DFT results

tetragonal GdMn2AlAs (I4mm) by SevenNet-0 (machine-learned potential) => lowest optical-branch frequency at the BZ center (negative for an imaginary mode) 105.7 1/cm
GaSe, sheet, +0.5% uniaxial strain along a shortest lattice vector by DFT (LDA) => lowest optical-branch frequency at the BZ center (negative for an imaginary mode) 54.22 1/cm
SrTiO3 (P4mm) by DFT-PBE => lowest optical-branch frequency at the BZ center (negative for an imaginary mode) -69.68 1/cm, direction-averaged optical dielectric constant 6.001, n∞ (orientational average) 2.450, Δn (ne − no) -0.099 [experimental value: SrTiO3 (Pm-3m): refractive index 2.49 (average index, visible); SrTiO3 (cubic perovskite, Pm-3m): electronic permittivity 5.1 (single crystal, ellipsometry); SrTiO3 (phase not stated): size of the birefringence 0.0024 (single crystal, fully 18O-substituted, approximate low-temperature maximum, under 1.40 kV/cm along [110], rotating analyzer)]
Ta2ZnSi (Pmmm), on the lattice of Ta2ZnGe by DFT-PBE => lowest optical-branch frequency at the BZ center (negative for an imaginary mode) -53.62 1/cm
tetragonal SiS2 (I-42d), +1.6% biaxial strain in the (001) plane, other dimensions held by DFT-PBE => lowest optical-branch frequency at the BZ center (negative for an imaginary mode) 107.7 1/cm, direction-averaged optical dielectric constant 4.947, n∞ (orientational average) 2.224, Δn (ne − no) 0.034
orthorhombic ordered Ba0.5Sr0.5Al4 (Cmmm) by SevenNet-0 (machine-learned potential) => lowest optical-branch frequency at the BZ center (negative for an imaginary mode) 35.53 1/cm
monoclinic CuMgHBr2 (P2/m) by MACE-MPA-0 (machine-learned potential) => lowest optical-branch frequency at the BZ center (negative for an imaginary mode) -34.10 1/cm
trigonal ordered GaP0.5As0.5 (P3m1), (0001) plane strained biaxially by +2.4% by DFT-PBEsol => lowest optical-branch frequency at the BZ center (negative for an imaginary mode) 64.80 1/cm
BaSnO3 (Pm-3m), on the lattice of SrSnO3 by PW91 => lowest optical-branch frequency at the BZ center (negative for an imaginary mode) 136.8 1/cm
tetragonal ordered In0.75Ga0.25Te (I422) by PET-MAD-S 1.6 (machine-learned potential) => lowest optical-branch frequency at the BZ center (negative for an imaginary mode) -52.99 1/cm
trigonal ordered Ge0.25Si0.75 (P3m1), (0001) plane strained biaxially by +1.2% by DFT-PBE => lowest optical-branch frequency at the BZ center (negative for an imaginary mode) 87.46 1/cm
InOCl, sheet by DFT-PBE => lowest optical-branch frequency at the BZ center (negative for an imaginary mode) 67.72 1/cm